Within DFT-PBEsol, Y2MgZrO6 (space group P2_1/c, monoclinic) (on the lattice of Y2CdZrO6) is found to have a harmonic mean of the directional hole effective masses of 1.311 m₀. Within DFT-PBE, K5AgS3 (space group P-62m, hexagonal) (+1% biaxial strain in the (0001) plane) (remark: doubtful) is found to have a harmonic mean of the directional hole effective masses of 4.673 m₀. Within rSCAN, perovskite potassium zinc trifluoride (space group Pm-3m, cubic) (remark: doubtful) is found to have a harmonic mean of the directional hole effective masses of 1.135 m₀. Within DFT-PBE, Ca4Al2TaNbO12 (space group I4/mmm) (remark: doubtful) is found to have a harmonic mean of the directional hole effective masses of 1.335 m₀. In the lab, CsPbBr3 (Pnma) shows a hole mass of 0.26 m_e (angle-resolved photoelectron spectroscopy). cubic CsPbBr3 (space group Pm-3m) was studied in DFT (r2SCAN), where its harmonic mean of the directional hole effective masses equals 0.178 m₀. Within DFT-PBEsol, ScInO3 (space group R-3c) is found to have a harmonic mean of the directional hole effective masses of 0.739 m₀. Within DFT-PBEsol, SrFe2P4O14 (space group P-1) (remark: not the ground state; doubtful) is found to have a harmonic mean of the directional hole effective masses of 1.560 m₀. Mg2Hg2S3Se (space group P3m1, trigonal) was studied in DFT-PBE (remark: doubtful: the gap is so narrow that the bands may be inverted), where its harmonic mean of the directional hole effective masses equals 0.192 m₀. ScAl4BN6 (space group P3m1) was studied in DFT-PBE, where its harmonic mean of the directional hole effective masses equals 0.923 m₀. GeSi2N4 (space group Pm) (-0.8% biaxial strain in the (001) plane) was studied in GFN1-xTB (tight binding), where its harmonic mean of the directional hole effective masses equals 2.046 m₀, its E_strain equals 1.299 meV/atom and its direction-averaged in-plane stress σip (positive for tension) equals -2.223 GPa. PbMgSeTe (space group P3m1, trigonal) (at 1.5 GPa) was studied in WC, where its harmonic mean of the directional hole effective masses equals 0.420 m₀. Ba3SrO4 (space group Pm-3m, cubic) (+4.5% uniaxial strain along [001], other dimensions held) was studied in optB88-vdW, where its harmonic mean of the directional hole effective masses equals 0.949 m₀, its E_strain equals 16.50 meV/atom and its applied uniaxial stress (σ > 0 for tension) equals 5.155 GPa. Within PBE+D3, Cs2Au4CdS4 (space group Ibam, orthorhombic) is found to have a harmonic mean of the directional hole effective masses of 2.460 m₀. Within DFT-PBEsol, a sheet of WMoS2Te2 (+1% biaxial strain in its plane) is found to have a harmonic mean of the directional hole effective masses of 0.531 m₀, an E_strain of 2.378 meV/atom and an average in-plane stress (tensile positive) of 1.270 N/m. Within DFT-PBE, NaAuO (space group Cmme, orthorhombic) (remark: doubtful) is found to have a harmonic mean of the directional hole effective masses of 1.657 m₀. Within RPBE, h-tungstia (space group P6/mmm, hexagonal) (+2% uniaxial strain along [1-100]) (remark: doubtful) is found to have a harmonic mean of the directional hole effective masses of 1.860 m₀.